Calculated properties

CuNbO3 in C2/m by r2SCAN+D3(BJ) → atomic volume 13.3 Å³/atom; vs experiment: volume = 13.54 Å³/atom (diffraction)
ordered Cd0.2Hg0.8Te in I-4 by r2SCAN → lowest optical-branch frequency at the BZ center (negative for an imaginary mode) 22.31 cm^-1, mean κ_lat (T = 300 K) 0.769 W/m-K, lattice contribution to the thermal conductivity normal to the c axis at 300 K 0.786 W/m-K, lattice thermal conductivity κL along c at 300 K 0.737 W/m-K, orientation-averaged phonon thermal conductivity at 300 K for isotopically pure material 0.770 W/m-K
tungsten(III) oxide in P63/mmc by HSE06+D3(BJ) → DOS within ~0.2 eV of EF 0.406 states/eV per atom
Cs2NaIrCl6 in Fm-3m, [110] axis strained uniaxially by +0.8% by r2SCAN → calculated Eg 1.93 eV
CaCu2Si in R-3m by HSE12s → atomic volume 18.4 Å³/atom
NaZn2GaO4 in I-42m by WC → stiffness matrix element C33 97.23 GPa, stiffness matrix element C44 62.54 GPa, frequency of the highest optical mode at Γ in the computed cell 626.6 cm^-1, VRH Poisson's ratio 0.377, longitudinal sound velocity vl (polycrystalline) 5.387 km/s, vt (polycrystal) 2.392 km/s
BaAgAl2Si in Imm2, in the unit cell of BaMgAl2Si by PBEsol → electron-phonon interaction constant lambda 0.356, average distance an electron travels between collisions at 300 K 8.364 nm
hcp Hf in P63/mmc, +1% biaxial strain in the (10-10) plane, other dimensions held by r2SCAN → lowest optical-branch frequency at the BZ center (negative for an imaginary mode) 83.76 cm^-1, electron-phonon interaction constant lambda 0.388, average distance an electron travels between collisions at 300 K 5.333 nm; vs experiment: unstrained Hf (P63/mmc): electron–phonon coupling constant = 0.34 (by McMillan's formula)
α-carbon tetrafluoride, under 4 GPa pressure by HSE06+D3 → average distance from each atom to its closest neighbor 1.322 angstrom, shortest F nearest-neighbour distance 1.322 angstrom, longest F–neighbour distance in the first coordination sphere 1.322 angstrom
Ag3Au3O4 in R-3m by PBEsol → vt (polycrystal) 1.081 km/s, Debye temperature (elastic) 144.7 K
B27 titanium monosilicide, (001) biaxial strain, ε = -1% by r2SCAN → atomic volume 14.5 Å³/atom
Al3PAs2 in Imm2 by HSE06 → calculated Eg (direct) 2.301 eV